Calculated properties

DFT-r2SCAN run on TaWMoP₃(010) surface (space group Amm2), 8.1 Å slab finished: theoretical bandgap energy = 0.0 eV
PBE0+D4 run on ordered Hg₀.₁₂₅Zn₀.₈₇₅S₀.₇₅Se₀.₂₅ (space group Cm), neutral S vacancy (V_S) (site 6 of 6), supercell size: 32 atoms finished: theoretical widest gap in the density of states around E_F = 2.826 eV, theoretical energy of the lowest unoccupied state relative to the highest occupied state = 2.826 eV
PET-OMAD-S (machine-learned potential) run on TaMoN₂(112̄0) surface (space group P3m1), 4.6 Å slab finished: γ_surf = 1.4 J m⁻²
DFT-PBE run on Cd₂InSbS₄Br₂ (space group Cm) finished: mass density = 4.458 g/cm^3, mean nearest-neighbour distance = 2.609 Å, lattice constant a = 14.97 Å, cell length b = 3.946 Å, c-axis lattice parameter = 9.858 Å, cell angle beta (conventional cell) = 106.6 degrees
vdW-DF-cx run on Laves phase KBi₂, Sb on the Bi site (Sb_Bi), site fraction 1/16 (remark: doubtful: the k-mesh, or the interpolation on it, may be too coarse) finished: mean density of states in a window of roughly ±0.4 eV centred on E_F = 0.293 states/eV per atom
DFT-r2SCAN run on LuSiGeNbO8 (space group I-4m2) finished: electron effective mass = 2.58 m0
DFT-PBE run on Pb₂ZrGeO₆ (space group I4mm) finished: theoretical widest gap in the density of states around E_F = 2.516 eV, theoretical energy of the lowest unoccupied state relative to the highest occupied state = 2.516 eV
DFT-r2SCAN run on SnSi₂CGe₂(010) surface (space group Cm), 7.4 Å slab finished: CBM depth below vacuum = 4.4 eV
PBE+D3(BJ) run on WMo₂S₆ (space group Cm), two-dimensional structure, 1L nanosheet finished: CBM depth below vacuum = 4.2 eV
HSE06@PBE run on orthorhombic GeSe, two-dimensional structure, number of layers: 2 finished: CBM depth below vacuum = 3.3 eV [experiment: GeSe (Pnma): electron affinity 4.27 eV (ionisation energy less the band gap)]
DFT (LDA) run on GeSb₂SeTe₃ (space group R3m) finished: V/N = 28 Å3/atom
vdW-DF2 run on Cs₂SiF₆(110) surface (space group Fm3̄m), 12.5 Å slab finished: γ_surf = 0.3 J m⁻²
DFT-r2SCAN run on ordered Mg₀.₅Cd₀.₅Te (space group P3m1), Sb on the Te site (Sb_Te) (site 4 of 6), site fraction 1/18 finished: lattice constant a = 4.589 Å, c-axis lattice parameter = 22.69 Å, mean distance between the dopant and its 4 nearest neighbours = 2.793 Å, change in cell volume per atom = -0.056 %
r2SCAN+D3(BJ) run on SrCaSbI (space group P4/mmm), (110) surface, 9.9 Å film finished: valence band maximum below the vacuum level = 3.7 eV
PBE+D3(BJ) run on PtSSe (space group P21/m), sheet, 1 layer finished: cleaving energy = 0.6 J m⁻²
DFT-PBE run on ordered GaP₀.₅Sb₀.₅(112̄0) surface (space group P3m1), 4.1 Å slab finished: γ_surf = 0.3 J m⁻²
DFT-PBEsol run on ordered W₀.₂₅Mo₀.₇₅(100) surface (space group C2/m), 8.9 Å slab finished: γ_surf = 3.2 J m⁻²
DFT-r2SCAN run on ordered Hf₀.₅Zr₀.₅C (space group R3̄m), B on the C site (B_C), site fraction 1/32 finished: lattice constant a = 3.309 Å, c-axis lattice parameter = 16.21 Å, mean distance between the dopant and its 6 nearest neighbours = 2.375 Å, change in cell volume per atom = 0.300 %
PET-OMat-S (machine-learned potential) run on orthorhombic Ag₃Sn(100) surface, 4.9 Å slab finished: γ_surf = 0.5 J m⁻²
DFT-PBEsol run on CoNiCuAl₃ (space group C2) finished: mean density of states in a window of roughly ±0.4 eV centred on E_F = 0.420 states/eV per atom
rev-vdW-DF2 run on MoSSe (space group P6̄m2), Sc on the Mo site (Sc_Mo) (next to 6 S), site fraction 1/8 (remark: doubtful: the moment doesn't fit the electron count, so bands are partly filled on this k-mesh) finished: theoretical energy of the lowest unoccupied state relative to the highest occupied state = 0.000 eV
DFT-PBE run on ordered Sn₀.₅Ge₀.₅Sb₂Te₃Se, two-dimensional structure (remark: doubtful: it includes the strain energy of another functional's geometry) finished: mixing energy relative to isostructural SnGeSb₄Te₈ and SnGeSb₄Se₈ sheets = 12.00 meV per atom
DFT-r2SCAN run on SbAs₃ (space group R3̄m) (remark: doubtful: it includes the strain energy of another functional's geometry) finished: mixing energy relative to Sb and As in the R3̄m structure = 7.908 meV per atom
MACE-MPA-0 (machine-learned potential) run on KNiS₂(001) surface (space group C2/c), 7.6 Å slab finished: γ_surf = 0.3 J m⁻²